DFT results

Q: What does GFN1-xTB (tight binding) give for CuPt-ordered Ga₀.₅Al₀.₅As (+1% biaxial strain in the (0001) plane)?
A: The average volume per atom is 23.1 A^3/atom.

Q: What does PBEsol give for stannite Cu₂ZnSnSe₄ (-0.8% biaxial strain in the (001) plane)?
A: The average volume per atom is 22.6 A^3/atom.
Experimentally, unstrained Cu2ZnSnSe4 (I-42m) has a volume of 22.93 Å³/atom (diffraction).

Task: estimate the PBEsol result for MnCoB2 in P21/m (remark: not the ground state).
Answer: average volume per atom 7.8 A^3/atom

Q: What does r2SCAN give for a sheet of Nb1 Re1 S2 Te2 (+2.4% biaxial strain in its plane) (remark: doubtful)?
A: The electron affinity χ is 3.87 eV.

Q: What does LDA give for orthorhombic K1 O3 Ta1 in Cmcm?
A: The heat of formation is -2.81 eV per atom.
When K1 O3 Ta1 (perovskite, Pm-3m) is measured, the formation enthalpy is -1408 kJ/mol, or -2.919 eV/atom (powder, calorimetry).

Task: estimate the PET-OMat-S (machine-learned potential) result for calcite-type AlBO₃.
Answer: average volume per atom 8.1 A^3/atom
When it is measured, the volume is 7.91 Å³/atom (diffraction).

Q: What does PBEsol give for Ti3Nb3Al2C4 in P3m1 (+1% uniaxial strain along [11-20])?
A: The calculated band-gap energy is 0.00 eV.

Q: What does LDA give for a sheet of Se1 Te1 W1 (remark: doubtful)?
A: The VBM depth below vacuum is 5.56 eV.

Task: estimate the PBEsol result for rhombohedral Mn3 O6 W1 in R3.
Answer: mass density 6.741 g/cm^3, mean nearest-neighbor separation 1.974 Å, cell parameter a 5.204 Å, c-axis lattice parameter 14.01 Å and ⟨dNN⟩ (W site, 6-fold coordination) 1.957 Å
In the lab, it shows a = 5.323, c = 14.059 Å (Ni3TeO6-type, 290 K, hexagonal setting, combined synchrotron X-ray and neutron powder Rietveld refinement).

Task: estimate the LDA result for tetragonal PbTiO3 in P4mm.
Answer: ΔE relative to Pm3̄m -17.53 meV/atom

Q: What does PBEsol give for monoclinic Ag3 Cu3 Sn2 in Pm (on the lattice of Au3Ag3Sn2) (remark: doubtful)?
A: The electronic DOS in a window of about ±0.2 eV centered on the Fermi energy is 0.348 states/eV per atom.

Task: estimate the PBE result for orthorhombic Lu2 Mn3 Si6 in Cmmm.
Answer: cell parameter a 9.393 Å, b-axis lattice constant 10.51 Å and c-axis lattice parameter 3.574 Å

Task: estimate the PBE+D3(BJ) result for orthorhombic Mo1 Se4 Ti1 in Pmma (at 2 GPa).
Answer: electronic DOS in a window of about ±0.4 eV centered on the Fermi energy 0.599 states/eV per atom

Task: estimate the LDA result for monoclinic As1 Ga2 In1 Sb2 in Cm.
Answer: average volume per atom 27.7 A^3/atom

Q: What does MACE-MPA-0 (machine-learned potential) give for a sheet of Bi1 S6 Sb3 (+1.6% biaxial strain in its plane) (remark: doubtful: it relaxed to a cell whose proportions differ from the given one's by over 8%)?
A: The strain energy is 1.649 meV/atom and the mean normal membrane stress (tension positive) is 0.557 N/m.

Q: What does MACE-MPA-0 (machine-learned potential) give for orthorhombic C1 Ge3 Pb4 in Amm2?
A: The bulk elastic modulus is 43 GPa.

Q: What does BLYP give for tetragonal Bi2 Co1 Ni1 O6 in P4mm (remark: doubtful: it includes the strain energy of another functional's geometry)?
A: The heat of formation is -0.90 eV per atom.

Q: What does optB88-vdW give for rhombohedral Hg1 Pb1 Te2 in R3̄m (at 1 GPa)?
A: The calculated band-gap energy is 0.00 eV.

Q: What does MACE-MPA-0 (machine-learned potential) give for Hf4CoIr3Sb4 in P-43m?
A: The average volume per atom is 20.5 A^3/atom.

Q: What does PET-OMAD-S (machine-learned potential) give for a sheet of ordered W₀.₅Mo₀.₅S₀.₅Te₁.₅?
A: The mean in-plane stiffness (2D Young's modulus) is 94.18 N/m.

Task: estimate the optB88-vdW result for tetragonal As1 Na1 Pb1 in P4₂/mmc.
Answer: average volume per atom 32.8 A^3/atom

Q: What does PBE0 give for monoclinic Al1 As5 In5 P1 in Pm?
A: The calculated minimum direct band gap is 1.434 eV.

Task: estimate the PET-OMAD-S (machine-learned potential) result for orthorhombic O5 S1 Ti1 in Pnma (-0.8% biaxial strain in the (100) plane).
Answer: average volume per atom 13.6 A^3/atom
In the lab, unstrained O5 S1 Ti1 (Pnma) shows a volume of 12.95 Å³/atom (298 K, diffraction).

Q: What does PBEsol give for tetragonal Al1 As7 In6 in I4̄m2 (-4.5% uniaxial strain along [110], other dimensions held)?
A: The strain energy is 14.74 meV/atom and the uniaxial stress (tension positive) is -3.905 GPa.